compound  symmetry  case  theory  remark  result  expt.
ZrIrAu  Cmcm, #63  -  r2SCAN  -  calculated band gap 0.00 eV  -
RbTlLaYSe4  P2/m  -  r²SCAN+rVV10  -  density 5.60 g/cm³; energy above competing phases 5 meV/atom; cohesive energy 4.66 eV/atom  -
Zr2Se3  C2/m  -  r2SCAN  -  net magnetic moment 0.00 μB/atom  -
YSi3(150) slab  Cmcm, #63  -  r²SCAN+rVV10  -  work function 4.02 eV  -
Sb2TeSe2  R3m, #160  -  r²SCAN+rVV10  -  formation energy -0.23 eV/atom  -
RbSnBr3  Pnma  (010) surface, against: TiO2  HSE06, as a correction to r²SCAN+rVV10  -  ionisation energy by HSE06 4.55 eV; electron affinity by HSE06 3.00 eV  -
Ruddlesden-Popper Sr3Fe2O6  -  -  r2SCAN  -  shear modulus 61 GPa; Young's modulus 155 GPa  -
Cd2ZnSe3  Cmc21  -  HSE06  -  calculated least direct gap 1.75 eV; calculated band gap with spin-orbit coupling 1.62 eV; density 5.42 g/cm³; energy above competing phases 4 meV/atom  Cd2ZnSe3 (alloy, P63mc): band gap = 1.99 eV (295 K, photoluminescence)
Ca2Gd3Bi3TeO13  C2/m, #12  -  HSE06  -  volume 18.2 Å³/atom  -
K8Hg3CdTe4  P4mm, #99  no spin  r²SCAN+rVV10  -  density 4.62 g/cm³; cohesive energy 2.17 eV/atom  -
magnesium selenide  P63/mmc, #194  -  HSEsol  -  calculated least direct gap 2.90 eV; density 3.55 g/cm³; energy above competing phases 56 meV/atom  MgSe (rock salt, Fm-3m): density = 4.2 g/cm³; MgSe (zinc blende, F-43m): band gap = 4.05 eV (300 K)
ThHf2O6  C2/c  -  HSE06  -  electronic permittivity 4.00; lowest optical vibration at Γ 100 cm⁻¹; highest vibration at Γ, with the longitudinal shift 787 cm⁻¹  -
La7Ni8InO16(O2)8  P1, #1  -  r²SCAN+U  the magnetic order is undecided  largest atomic moment 1.02 μB; magnetisation 0.08 T; lead of parallel spins over the best other order -1 meV per magnetic atom  -
RbScO2  P212121, #19  -  r2SCAN  -  density 3.58 g/cm³; energy above competing phases 24 meV/atom; cohesive energy 5.52 eV/atom  -
BaCuN  C2/c  -  r2SCAN  -  net magnetic moment 0.00 μB/atom  -
NaInSe  Cmcm, #63  -  r2SCAN  -  density 4.38 g/cm³; energy above competing phases 24 meV/atom; cohesive energy 2.88 eV/atom; states at Fermi level 0.01 per eV per atom  -
Al3BC  P63mc  -  r2SCAN  -  shear modulus 131 GPa; Young's modulus 305 GPa  -
W35C37(20-1) slab  Cm, #8  -  r2SCAN  -  surface energy 3.69 J/m2  -
KBa16Bi7In7IO48  F-43m, #216  -  r²SCANh  -  calculated band gap 1.52 eV  -
H3P7O9  P-1  -  r2SCAN  -  net magnetic moment 0.00 μB/atom  -
Sc2MgC  P4/nmm, #129  -  r2SCAN  -  bulk modulus 71 GPa  -
CaPbMgTe3(10-1) slab  C2/m, #12  -  r2SCAN  -  surface energy 0.26 J/m2  -
Ru2Ir3B3(0001) slab  P63/mmc, #194  -  RPBE  -  adsorption energy of whole N2 in RPBE -0.31 eV  -
KCa6GdF16  P-6m2, #187  -  r2SCAN  -  formation energy -3.98 eV/atom  -